Calculations on IrSn2 (space group Fm-3m) (-0.75% biaxial strain in the (110) plane) with r²SCAN yield a theoretical band gap of 0.0 eV. Measurements on unstrained IrSn2 (Fm-3m) find a band gap of 0 eV (a metal, no gap).

Calculations on ordered MoS₀.₂₅Se₀.₇₅Te (space group Cm) (applied [010]–[100] shear of +1.2%) with revTPSS yield a mean electron effective mass of 0.62 electron masses.

Calculations on K₄ThO₄ (space group C2/m) with r²SCAN yield a volume of 21 Å³ per atom.

Calculations on NiAg2Cu4 (space group R3m) (at 10 GPa) with PBEsol+DMFT yield a largest lasting moment of a d shell in the paramagnet of 0.251 μB, a largest instantaneous moment of a d shell of 1.002 μB and a mass enhancement of the quasiparticles of 1.560.

With r2SCAN+D4, we obtain for C₄N₅S₃ (space group P1̄) (+2% strain applied along the [010] axis) a volume of 14 Å³ per atom. As measured, unstrained C4N5S3 (P-1) has a volume of 13.91 Å³/atom (293 K, diffraction).

With r²SCAN, we obtain for Sc₄CuO₇ (space group C2/m) a formation energy of -3.2 eV per atom.

Calculations on DyGaH₄F₂ (space group I4/mmm) with GGA-PBEsol yield a largest spin moment on one atom of 4.734 μB.

With LDA, we obtain for AgNaVF₆ (space group F4̄3m) a net magnetic moment of 0.1 μB per atom.

Calculations on LaScPd₂InGa (space group P2/m) with SevenNet-0 (machine-learned potential) yield a volume of 22 Å³ per atom.

Calculations on Sc₅HfN₆ (space group C2/m) (ε = -1.5% along [100], all other strain components zero) with r²SCAN yield a theoretical band gap of 0.0 eV.

Calculations on Sn₂ZrS₃Te₃ (space group P3m1) (+0.8% strain applied along the [112̄0] axis) with HSE yield a density of states within about 0.2 eV of the Fermi level of 0.134 states/eV per atom.

With PET-MAD-S 1.6 (machine-learned potential), we obtain for rock-salt CdO (+2% equibiaxial strain in (001), other strain components zero) an energy relative to the unstrained cell of 10.04 meV/atom and a mean in-plane stress, positive in tension of 5.814 GPa.